First-principles data

ordered ZnS₀.₇₅Se₀.₂₅ (P3m1), neutral S vacancy (V_S) (site 2 of 3), 32-atom supercell, elemental reference states by PET-OMat-S (machine-learned potential) -> defect formation energy 3.6 eV
w-boron nitride, O substituting for N (O_N), 1 in every 18 substituted by LDA -> unit cell dimension a 2.532 Å, cell parameter along the c axis 4.188 Å, average of the 4 shortest interatomic distances from the doping site 1.652 Å, relative variation of the volume per atom 0.584 %
InCsI₂ (P3̄m1), (101̄0) surface, film thickness 4.5 Å by PET-OMAD-S (machine-learned potential) -> surface energy 0.1 J/m^2
fcc palladium, (001) surface, film thickness 3.9 Å by PBEsol -> surface energy 1.9 J/m^2 [expt.: Pd (fcc, Fm-3m): mean surface energy = 2.1 J/m²]
magnesium telluride, slab model of the (112̄0) surface, slab thickness of about 9 Å by PBEsol -> ionization potential (IP) 6.0 eV
Li₂GeTeO₆ (R3), neutral Te vacancy (V_Te), supercell size: 40 atoms by PBEsol -> calculated largest eigenvalue gap in the neighborhood of the Fermi level 1.029 eV, calculated ε(lowest unoccupied) − ε(highest occupied) 0.399 eV [expt.: undoped Li2GeTeO6 (R3): band gap = 4.65 eV (powder, diffuse reflectance)]
rock-salt zirconium monocarbide (Fm3̄m), (001) surface, film thickness 9.4 Å by PBE -> N(E) within ~0.2 eV of E_F 0.178 states/eV per atom
GeSb₂Se₂Te₂ (R3m) by rev-vdW-DF2 -> unit cell dimension a 4.161 Å, cell parameter along the c axis 39.90 Å, ρ_calc 6.073 g cm⁻³, average nearest-neighbour interatomic distance 2.878 Å, avg. interlayer spacing 13.30 Å
alpha-silicon nitride, S substituting for N (S_N) (site 3 of 4), 1 in every 16 substituted by r2SCAN (remark: doubtful: it includes the strain energy of another functional's geometry) -> substitution energy 5.4 eV
FeO (P42/mmc), (101) surface, 7.3 Å film by PBEsol (remark: not the ground state) -> average nearest-neighbour interatomic distance 1.868 Å, slab thickness between the outermost nuclei 6.415 Å, shortest nearest-neighbor distance 1.852 Å
ordered CoGe₀.₅Si₀.₅ (P2₁), (100) surface, film thickness 4.5 Å by PBEsol -> average nearest-neighbour interatomic distance 2.318 Å, slab thickness between the outermost nuclei 3.084 Å, shortest nearest-neighbor distance 2.273 Å
GeSi₂N₄ (Pm), O substituting for N (O_N) (site 6 of 8), 1 in every 16 substituted by PBEsol -> unit cell dimension a 7.792 Å, unit cell dimension b 3.000 Å, cell parameter along the c axis 7.820 Å, average of the 3 shortest interatomic distances from the doping site 1.855 Å, relative variation of the volume per atom 1.289 %
PtHfSi (Pnma), (001) surface, film thickness 7.5 Å by PBEsol -> surface energy 2.6 J/m^2
ordered InP₀.₈As₀.₂ (Imm2), (100) surface, film thickness 6.4 Å by PBE -> ionization potential (IP) 5.1 eV
Si₈C₅Ge₃ (P4̄), neutral C vacancy (V_C) (site 4 of 4), 32-atom supercell, elemental reference states by PBEsol -> defect formation energy 2.3 eV
Ge2Sb2Te5 (Cm), (010) surface, 12.0 Å film by PBEsol -> average nearest-neighbour interatomic distance 2.801 Å, slab thickness between the outermost nuclei 9.554 Å, shortest nearest-neighbor distance 2.737 Å
monoclinic lithium carbonate, neutral O vacancy (V_O) (3-fold site), 36-atom supercell, elemental reference states by r2SCAN (remark: doubtful: it includes the strain energy of another functional's geometry) -> defect formation energy 5.1 eV
zinc-blende aluminum arsenide, (110) surface, film thickness 6.1 Å by PBE -> ionization potential (IP) 5.4 eV [expt.: AlAs (F-43m): ionisation energy = 6 eV]
Pb3Si2C3 (P3m1), sheet, 2 layers by rev-vdW-DF2 -> calculated electronic band gap 0.0 eV
PbSnSe₂ (P4/mmm) by PET-OMAD-S (machine-learned potential) -> mean atomic volume 27 Å³/atom
ordered Cd₀.₇₅Zn₀.₂₅Se (Cm) by PBEsol -> lowest zone-center optical phonon frequency (negative if imaginary) 34.42 cm^-1
BiAgAsI (R3m), (112̄0) surface, film thickness 12.5 Å by r2SCAN (remark: doubtful: the cells may differ in a second way, such as a distortion that only some of them made, so their differences needn't come from the stated change) -> ionization potential (IP) 5.0 eV
TaNbC2 (R-3m), neutral Ta-on-Nb antisite, 28-atom cell by PBEsol -> N(E) within ~0.4 eV of E_F 0.332 states/eV per atom
Al₅Ni (P2/m), (001) surface, film thickness 13.1 Å by r2SCAN (remark: doubtful: the cells may differ in a second way, such as a distortion that only some of them made, so their differences needn't come from the stated change) -> N(E) within ~0.2 eV of E_F 0.442 states/eV per atom